Simulation summary

antifluorite Ir$_{2}$P by PBEsol → resistivity of a square wire of width 8 nm at 300 K 13.3 μΩ·cm
ZnLiNaBr$_{4}$ (space group Pc, #7) by r2SCAN → clamped-ion permittivity ε$_{∞}$ computed with the r2SCAN functional 2.77
LuRbF$_{4}$ (space group P4/mbm, #127) by r2SCAN → net magnetic moment μ 0.00 μB/atom
Al$_{3}$KCs$_{2}$F$_{12}$ (space group R$\bar{3}$m, #166) by r2SCAN (remark: without LO-TO splitting) → highest Γ-point phonon frequency 700 cm^-1
Bi$_{2}$LiSbO$_{6}$ (space group R3, #146) by PBEsol, of the electrons alone, at long wavelengths → index of refraction (n) 2.373, Δn 0.074
Tl2Se2Br (space group I4/mmm) by r2SCAN+rVV10 → formation enthalpy -0.47 eV per atom
CoYSi (space group Pnma, #62) by r2SCAN → volume per atom 16.8 Å³ per atom
BiNaS$_{2}$ (space group P4/nmm, #129) by HSE06 → computed electronic band gap 1.20 eV [observed: BiNaS2 (alloy, Fm-3m): band gap = 1.4 eV (nanostructure, optical absorption)]
Ag3VO4 (space group I-42m) by r2SCAN+rVV10 → formation enthalpy -1.23 eV per atom
KNa2AlF6 (space group Fm-3m) by r2SCAN+rVV10 → density 2.54 g/cm3, E$_{compound}$ − E$_{competing}$ phases 222 meV atom⁻¹, cohesive energy 4.48 eV per atom
Sr3Ti4P2O6 (space group P4/mbm) by r2SCAN (remark: the magnetic order is undecided) → largest local moment 0.36 μ_B, μ_0M_s 0.05 T, abs((N_↑ − N_↓)/(N_↑ + N_↓)) at E$_{F}$ 20 %, energy gain of the FM state over the most stable alternative spin configuration 0.5 meV per magnetic atom
weberite-type NbSm$_{3}$O$_{7}$ (space group C222$_{1}$, #20) by r2SCAN → d$_{h}$ 0.0 pC/N, largest shear component of the piezoelectric tensor d$_{ij}$ 8.4 pC/N, largest squared coupling factor of the thickness-shear mode 0.6 %
CoLi$_{2}$O$_{3}$ (space group C2/c, #15) by r2SCAN+U → volume per atom 8.0 Å³ per atom
Zr5Ag4 (space group I4/mmm) by r2SCAN → solar-weighted absorptance of a planar surface 42 %, plasmonic quality factor −ε$_{1}$/ε$_{2}$ at 633 nm 0.00, R at 633 nm 55 %, daylight transmittance at a film thickness of 10 nm 20 %, reflectance contrast between polarisations at 633 nm 1 points, average interband ε$_{2}$ from 800 to 2500 nm 28.0
Ti$_{2}$NaO$_{2}$N (space group P$\bar{3}$m1, #164) by r2SCAN → volume per atom 10.1 Å³ per atom
IrLi$_{2}$Ge (space group F$\bar{4}$3m, #216) by PBEsol with the coupling to phonons → Sommerfeld coefficient 4.60 mJ/(mol K²)